Simulation summary

formula & space group & system & observed & method & remark & top zone-centre optical mode [cm⁻¹] \\
\hline
thortveitite-type O$_{7}$Sc$_{2}$Si$_{2}$ & - & under uniaxial strain of +1% in the [001] direction, other dimensions fixed & - & DFT (r2SCAN) & without LO-TO splitting & 1151 \\
AuCuGa$_{2}$O$_{4}$ & P$\bar{6}$m2, hexagonal & - & - & hybrid DFT (HSE06) & without LO-TO splitting & 750 \\
ZnSnSb2 & I-42d & +1.5% biaxial strain in the (110) plane & - & DFT (PBEsol) & without LO-TO splitting & 197 \\
Na2RuCl6 & R-3 & on the lattice of Na2RuBr6 & - & r2SCAN+rVV10 & without LO-TO splitting & 317 \\
hexagonal Ni$_{3}$Sn & - & +0.8% (10$\bar{1}$0) biaxial strain & - & DFT (r2SCAN) & without LO-TO splitting & 262 \\
ordered Si$_{0.5}$Ge$_{0.5}$ & P3m1, trigonal & +3% (0001) biaxial strain & Si0.5Ge0.5 (diamond-type random alloy, Fd-3m): highest zone-centre phonon 490 cm⁻¹ (film, 300 K, Raman scattering) & DFT (r2SCAN) & without LO-TO splitting & 406 \\
Ag$_{4}$Mg$_{2}$Sr & I4/mmm, tetragonal & - & - & DFT (PBEsol) & without LO-TO splitting & 354 \\
CsCl-type MgY & - & - & - & PET-OMAD-S (machine-learned potential) & without LO-TO splitting & 223 \\
Mg2AuAg & P4/mmm & - & - & PET-OMAD-S (machine-learned potential) & without LO-TO splitting & 262 \\
GdPd2In & Fm-3m & - & - & hybrid DFT (HSE06) & without LO-TO splitting & 135 \\
Nb$_{8}$V & I4/mmm, tetragonal & - & - & GFN1-xTB (tight binding) & without LO-TO splitting & 217 \\
Ru$_{2}$WZn & Fm$\bar{3}$m, cubic & - & - & DFT (r2SCAN) & without LO-TO splitting & 249 \\
Au$_{2}$Cu$_{2}$SbSn & I4mm, tetragonal & -2% (001) biaxial strain & - & DFT (r2SCAN) & without LO-TO splitting & 170 \\
FeV$_{2}$ & P$\bar{3}$m1, trigonal & under 2.5 GPa pressure & - & HSEsol & without LO-TO splitting & 340 \\
Ni$_{8}$Sn & I4/mmm, tetragonal & +3% (001) biaxial strain & - & DFT (PBEsol) & without LO-TO splitting & 263 \\
MoZn$_{3}$ & Pmm2, orthorhombic & - & - & PET-OMAD-S (machine-learned potential) & without LO-TO splitting & 264 \\
Br$_{6}$SrTh & R$\bar{3}$, rhombohedral & - & - & DFT (r2SCAN) & without LO-TO splitting & 187 \\
MoSi$_{8}$TaW$_{2}$ & Pmmm, orthorhombic & - & - & PET-OMat-S (machine-learned potential) & without LO-TO splitting & 432 \\
CdSeTeZn & R3m, rhombohedral & - & - & DFT (PBEsol) & without LO-TO splitting & 183 \\
AlAs$_{3}$GaIn & P3m1, trigonal & - & - & DFT (PBEsol) & without LO-TO splitting & 360 \\
Al$_{3}$As$_{3}$GaSb & P3m1, trigonal & - & - & DFT (PBEsol) & without LO-TO splitting & 368 \\
Cs2GeF2Cl4 & I4/mmm & at 3 GPa & - & r2SCAN+D3(BJ) & without LO-TO splitting & 569 \\
Al$_{2}$MoPt & P4/mmm, tetragonal & lattice parameters set to MoCuAl$_{2}$ values & - & DFT (PBEsol) & doubtful: differences from other cells or methods may come from unequal k-meshes, smearings or other settings; without LO-TO splitting & 386 \\
Ag$_{3}$AsO$_{4}$ & P$\bar{4}$3n, cubic & +3% (001) biaxial strain & - & DFT (r2SCAN) & without LO-TO splitting & 768 \\